compound; space group; case; expt.; theory; remark; result
HfWCu; #129; -; -; DFT (r2SCAN); -; formation energy -0.10 eV atom⁻¹
Sr2Zn; #140; -; -; HISS; -; theoretical bandgap energy 0.00 eV
Mo3GaC2; #194; -; -; PET-OMAD-S (machine-learned potential); without LO-TO splitting; highest phonon wavenumber at q = 0 (without LO–TO splitting) 662 cm-1
Ge3STe5; #156; -; -; r²SCAN+rVV10; -; formation energy 0.05 eV atom⁻¹
Ta5Hg; #123; constrained to the Zr5Hg lattice; -; hybrid DFT (HSE06); -; theoretical bandgap energy 0.00 eV
NbCu3; #139; -; -; PET-OMAD-S (machine-learned potential); -; "isotropic shear modulus μ (Hill approximation) 41.30 GPa; Young's modulus (Voigt–Reuss–Hill average) 114.4 GPa; C11 255.3 GPa; C12 83.29 GPa; C13 157.0 GPa; C33 183.0 GPa"
Nb2CoPd3; C2; -; -; DFT (r2SCAN); -; "DOS within ~0.4 eV of EF 0.802 states/eV per atom; isotropic shear modulus μ (Hill approximation) 64.88 GPa; Young's modulus (Voigt–Reuss–Hill average) 176.4 GPa; highest Gamma-point phonon wavenumber of the calculated cell 249.3 cm-1; isotropic Poisson ratio (VRH) 0.360; longitudinal acoustic velocity (polycrystalline average) 5.319 km/s"
In3AlSe6; R3; -; -; DFT (r2SCAN); -; "density 5.748 g/cc; average nearest-neighbour interatomic distance 2.614 Å; lattice parameter a 6.800 Å; unit-cell parameter c 18.29 Å; mean bond length between the Se site and its 4 nearest neighbours 2.722 Å"
ordered TiPdGe0.5Si0.5; #160; -1.2% equibiaxial strain in (0001); -; DFT (PBEsol); -; "strain energy per atom 4.378 meV per atom; average in-plane normal stress (+ tensile, − compressive) -3.551 GPa"
CaRuSn; #129; -; -; DFT (r2SCAN); doubtful; "ab-plane electron-phonon resistivity at 300 K 31.99 μΩ cm; 300 K lattice-scattering resistivity along c 101.0 μΩ cm; total EPC strength λ 0.178; electron MFP at 300 K 11.96 nm"
BaGeAs2O8; #12; -0.5% equibiaxial strain in (001); -; SevenNet-l3i5+D3(BJ) (machine-learned potential); -; V/N 14.1 Å³/atom
Rb2TlInO4; #10; +2% equibiaxial strain in (010); -; DFT (r2SCAN); -; "lattice parameter a 6.040 Å; unit-cell parameter b 3.362 Å; unit-cell parameter c 6.832 Å; density 6.939 g/cc; average nearest-neighbour interatomic distance 2.418 Å; minimum first-shell distance around In 2.240 Å"
Li4CaN2; I41/amd; -; -; DFT (PBEsol); -; V/N 12.6 Å³/atom
Ni5Pb; R32; on the lattice of Pd5Pb; -; DFT (PBEsol); without LO-TO splitting; highest phonon wavenumber at q = 0 (without LO–TO splitting) 150 cm-1
ordered HgS0.25Se0.5Te0.25; #10; -; -; DFT (r2SCAN); -; formation energy -0.07 eV atom⁻¹
Nb3Mn2Ag; #123; -; -; optB86b-vdW; -; theoretical bandgap energy 0.00 eV
CrAuTe4; #10; -; -; PET-OMat-S (machine-learned potential); not the ground state; lowest optical phonon frequency at Γ (imaginary shown as negative) 48.23 cm-1
MgCu2SiSe4; Pmn21; -1.2% uniaxial strain along [010]; "MgCu2SiSe4 (Pmn21): a = 7.953, b = 6.797, c = 6.507 Å (293 K, diffraction, on the paper's own axes); unstrained MgCu2SiSe4 (orthorhombic, Pmn21): density 4.676 g/cm³ (single crystal, calculated from X-ray cell)"; DFT (r2SCAN); -; "lattice parameter a 7.997 Å; unit-cell parameter b 6.700 Å; unit-cell parameter c 6.528 Å; density 4.703 g/cc; average nearest-neighbour interatomic distance 2.354 Å; minimum first-shell distance around Mg 2.553 Å"
As4S5 (tetraarsenic pentasulfide); #11; -; a = 7.98, b = 8.1, c = 7.14 Å (X-ray diffraction, on the paper's own axes), density 3.385 g/cm³ (uzonite); r²SCAN+D3(BJ); -; "lattice parameter a 7.168 Å; unit-cell parameter b 8.101 Å; unit-cell parameter c 7.977 Å; density 3.362 g/cc; average nearest-neighbour interatomic distance 2.252 Å; angle β between the conventional lattice vectors a and c 101.2 degrees"
two-layer pseudowollastonite (calcium metasilicate); -; uniaxial strain ε = -1.2% along [001]; unstrained CaSiO3 (α, C2/c): static permittivity 6.82 (ceramic, microwave frequency); DFT (r2SCAN); -; static dielectric constant 9.1
BaSrAg2Ge6; Amm2; -; -; PET-OMAD-S (machine-learned potential); -; V/N 21.9 Å³/atom
ordered KNa0.5Li0.5ZnSe2; #21; -; -; DFT (PBEsol); -; incompressibility 26 GPa
GaAl3BAs5; #160; -1.5% equibiaxial strain in (0001); -; hybrid DFT (HSE06); without LO-TO splitting; highest phonon wavenumber at q = 0 (without LO–TO splitting) 657 cm-1
Na2Ga2OSe3; #5; -; -; HISS; -; theoretical smallest valence-to-conduction band gap at the same k-point 3.569 eV
Y2Cu2Ga; #65; -; -; MACE-MPA-0 (machine-learned potential); without LO-TO splitting; highest phonon wavenumber at q = 0 (without LO–TO splitting) 191 cm-1
Rh2Cu3; #139; -; -; DFT (PBEsol); -; incompressibility 207 GPa
Na2GeMoN4; #82; uniaxial strain ε = -1.6% along [001]; -; DFT (PBEsol); -; V/N 14.1 Å³/atom
Sc3Ir3Rh3Al2Ga; Imm2; -; -; MACE-MPA-0 (machine-learned potential); -; formation energy -0.99 eV atom⁻¹
ordered K0.5Na0.5Mg0.25Zn0.75P; #42; -; -; DFT (PBEsol); -; V/N 21.1 Å³/atom
LiTiTe2; #164; constrained to the LiScTe2 lattice; -; DFT (PBEsol); -; net magnetic moment μ 0.24 μ_B/atom
BN (boron nitride); #42; -; "BN (cubic, F-43m): refractive index 2.12; BN (hexagonal, P63/mmc): exciton binding energy 130 meV"; HSE06+BSE; -; "binding energy of the first direct exciton 0.753 eV; lowest bright exciton energy 5.065 eV; RI at 589 nm (incl. excitons) 2.193"
Pb6HgSe3Te4; #160; -; -; TASK; -; theoretical bandgap energy 0.99 eV